According to PBE, cubic perovskite CaMoO3 (space group Pm-3m) (at 6 GPa) (remark: without LO-TO splitting) has a highest phonon wavenumber at q = 0 (without LO–TO splitting) of 700 cm⁻¹.
At the PBEsol level, WP (space group P-6m2) (remark: without LO-TO splitting) shows a highest phonon wavenumber at q = 0 (without LO–TO splitting) of 404 cm⁻¹.
At the LDA level, GaFe (space group No. 221) (remark: without LO-TO splitting) shows a highest phonon wavenumber at q = 0 (without LO–TO splitting) of 271 cm⁻¹.
At the PBE level, wurtzite MgTe (space group P63mc) (+1.6% biaxial strain in the (11-20) plane) (remark: without LO-TO splitting) shows a highest phonon wavenumber at q = 0 (without LO–TO splitting) of 250 cm⁻¹.
According to PBEsol, an atomically thin sheet of SnS (tin monosulfide) (+3.2% uniaxial strain along the shortest lattice vector, other dimensions fixed) (remark: without LO-TO splitting) has a highest phonon wavenumber at q = 0 (without LO–TO splitting) of 303 cm⁻¹.
According to SevenNet-l3i5 (machine-learned potential), TaYMg2O6 (space group No. 123) (remark: without LO-TO splitting) has a highest phonon wavenumber at q = 0 (without LO–TO splitting) of 804 cm⁻¹.
At the SevenNet-l3i5 (machine-learned potential) level, Ba2SrO3 (space group P-3m1) (remark: without LO-TO splitting) shows a highest phonon wavenumber at q = 0 (without LO–TO splitting) of 378 cm⁻¹.
At the rigid-ion Morse (force field) level, GeSnO4 (space group No. 65) (-3% [010] uniaxial strain) (remark: without LO-TO splitting) shows a highest phonon wavenumber at q = 0 (without LO–TO splitting) of 965 cm⁻¹.
At the PBE+D3(BJ) level, Zr2S3Se (space group No. 156) (remark: without LO-TO splitting) shows a highest phonon wavenumber at q = 0 (without LO–TO splitting) of 337 cm⁻¹.
According to MACE-MPA-0 (machine-learned potential), Sc3Au3Ba2O8 (space group No. 155) (remark: without LO-TO splitting) has a highest phonon wavenumber at q = 0 (without LO–TO splitting) of 603 cm⁻¹.
According to PBEsol+D3, rock-salt CsF (space group Fm-3m) (+3% biaxial strain in the (001) plane, other dimensions held) (remark: without LO-TO splitting) has a highest phonon wavenumber at q = 0 (without LO–TO splitting) of 123 cm⁻¹. As measured, CsF (Fm-3m) has a highest zone-centre phonon of 127 cm⁻¹ (film, far-infrared transmission).
According to PBEsol, MgCdS2 (space group P3m1) (remark: without LO-TO splitting) has a highest phonon wavenumber at q = 0 (without LO–TO splitting) of 328 cm⁻¹.
At the r²SCAN level, TlAuTe2 (space group No. 119) (under biaxial strain of -0.75% in the (001) plane) (remark: without LO-TO splitting) shows a highest phonon wavenumber at q = 0 (without LO–TO splitting) of 129 cm⁻¹.
According to PET-OMat-S (machine-learned potential), SnNiCuAg (space group No. 216) (remark: without LO-TO splitting) has a highest phonon wavenumber at q = 0 (without LO–TO splitting) of 171 cm⁻¹.
According to PET-OMat-S (machine-learned potential), TaCoCuAl (space group P4mm) (remark: without LO-TO splitting) has a highest phonon wavenumber at q = 0 (without LO–TO splitting) of 316 cm⁻¹.
At the PBE+D3(BJ) level, 3R beta-indium(III) selenide (remark: without LO-TO splitting) shows a highest phonon wavenumber at q = 0 (without LO–TO splitting) of 195 cm⁻¹. Measurements on In2Se3 (3-layer polytype, R3m) find a highest zone-centre phonon of 247.5 cm⁻¹ (powder, Raman).
At the GFN1-xTB (tight binding) level, In3BN4 (space group Pm) (remark: without LO-TO splitting) shows a highest phonon wavenumber at q = 0 (without LO–TO splitting) of 895 cm⁻¹.
At the PW91 level, MoWO6 (space group No. 99) (remark: without LO-TO splitting) shows a highest phonon wavenumber at q = 0 (without LO–TO splitting) of 992 cm⁻¹.
At the PBEsol level, dhcp aluminum (remark: without LO-TO splitting) shows a highest phonon wavenumber at q = 0 (without LO–TO splitting) of 329 cm⁻¹.
According to rev-vdW-DF2, TiO2 (titanium dioxide) (space group No. 154) (under biaxial strain of +1.6% in the (0001) plane) (remark: without LO-TO splitting) has a highest phonon wavenumber at q = 0 (without LO–TO splitting) of 950 cm⁻¹. In the lab, unstrained TiO2 (rutile, P42/mnm) shows a highest zone-centre phonon of 24.78 THz (B2g mode, Raman scattering).
According to PET-OMAD-S (machine-learned potential), SnGe3 (space group No. 115) (remark: without LO-TO splitting) has a highest phonon wavenumber at q = 0 (without LO–TO splitting) of 255 cm⁻¹.
According to PET-MAD-S 1.6+D3(BJ) (machine-learned potential), TiZrHf2O8 (space group No. 21) ((001) biaxial strain, ε∥ = +1.5%, ε⊥ = 0) (remark: without LO-TO splitting) has a highest phonon wavenumber at q = 0 (without LO–TO splitting) of 794 cm⁻¹.
According to PET-OMat-S (machine-learned potential), HgBa (space group No. 221) (remark: without LO-TO splitting) has a highest phonon wavenumber at q = 0 (without LO–TO splitting) of 63 cm⁻¹.
At the PET-OMat-S (machine-learned potential) level, CuNi2Co (space group No. 187) (remark: without LO-TO splitting) shows a highest phonon wavenumber at q = 0 (without LO–TO splitting) of 290 cm⁻¹.
According to PBEsol, hexagonal lithium peroxide (space group No. 194) (remark: without LO-TO splitting) has a highest phonon wavenumber at q = 0 (without LO–TO splitting) of 830 cm⁻¹. Experiment gives it a highest zone-centre phonon of 790 cm⁻¹ (powder, Raman).
According to PET-OMat-S (machine-learned potential), an atomically thin sheet of GaAgSSe (remark: without LO-TO splitting) has a highest phonon wavenumber at q = 0 (without LO–TO splitting) of 301 cm⁻¹.
According to PBEsol, double perovskite Pb2MgTeO6 (space group No. 225) (under biaxial strain of +0.75% in the (001) plane) (remark: without LO-TO splitting) has a highest phonon wavenumber at q = 0 (without LO–TO splitting) of 747 cm⁻¹. Measurements on unstrained Pb2MgTeO6 (Fm-3m) find a highest zone-centre phonon of 761 cm⁻¹ (powder, Raman).
At the PBE+D3(BJ) level, MgI2 (magnesium iodide) (space group No. 166) (under biaxial strain of +1.5% in the (0001) plane) (remark: without LO-TO splitting) shows a highest phonon wavenumber at q = 0 (without LO–TO splitting) of 257 cm⁻¹.
According to PBE, antiperovskite InSc3N (space group No. 221) (remark: without LO-TO splitting) has a highest phonon wavenumber at q = 0 (without LO–TO splitting) of 456 cm⁻¹.
According to PBE+D3(BJ), AsF5 (arsenic pentafluoride) (space group No. 87) (remark: without LO-TO splitting) has a highest phonon wavenumber at q = 0 (without LO–TO splitting) of 728 cm⁻¹.
At the PBE+D3(BJ) level, ZnCl2 (zinc chloride) (space group No. 166) (pressure: 0.5 GPa) (remark: without LO-TO splitting) shows a highest phonon wavenumber at q = 0 (without LO–TO splitting) of 257 cm⁻¹.
At the PBEsol level, L12 Pt3Sc (space group No. 221) (remark: without LO-TO splitting) shows a highest phonon wavenumber at q = 0 (without LO–TO splitting) of 240 cm⁻¹.